Calculations on Sn2InAu [P-3m1, no. 164] with PBE yield a mean atomic volume of 27.5 Å^3/atom. With MACE-MPA-0 (machine-learned potential), we obtain for Hf5PbBa4O15 [P4/mmm, no. 123] a mean atomic volume of 14.8 Å^3/atom. Calculations on Co8Ge5Si3 [R3, no. 146] (at 6 GPa) with PET-MAD-S 1.6 (machine-learned potential) yield a mean atomic volume of 11.0 Å^3/atom. Calculations on Sn2Nb [Fddd, no. 70] with MACE-MPA-0 (machine-learned potential) yield a mean atomic volume of 22.8 Å^3/atom. In experiments on it, the volume is 22.12 Å³/atom (diffraction). Calculations on ZnC2Se2 [Pc] (+1.2% biaxial strain in the (010) plane) with PBEsol yield a mean atomic volume of 15.3 Å^3/atom. With CHGNet 0.3.0+D3(BJ) (machine-learned potential), we obtain for GaAl2PAs2 [P3m1] (+0.75% biaxial strain in the (0001) plane) a mean atomic volume of 21.7 Å^3/atom. Calculations on Al2Nb3ZrC2 [P3m1, no. 156] with MACE-MPA-0 (machine-learned potential) yield a mean atomic volume of 15.4 Å^3/atom. Calculations on beta-PbLi [Pm-3m, no. 221] with PBEsol yield a mean atomic volume of 21.6 Å^3/atom. As measured, PbLi (Pm-3m) has a volume of 21.84 Å³/atom (diffraction).